{"formula": "epsilon-InSe", "sg": "P-6m2", "xc": "optB88-vdW", "volume [Å³/atom]": 30.8}
{"formula": "NiAs-type CrSb", "sg": "P63/mmc", "xc": "SevenNet-l3i5 (machine-learned potential)", "volume [Å³/atom]": 20.5, "experimental value": "volume = 19.88 Å³/atom (diffraction)"}
{"formula": "SnGeBi2Sb2Te8", "sg": "Cm", "xc": "PBE+D3(BJ)", "volume [Å³/atom]": 31.8}
{"formula": "Pb3SnS4", "sg": "Pm-3m", "xc": "PET-OMAD-S (machine-learned potential)", "volume [Å³/atom]": 25.2}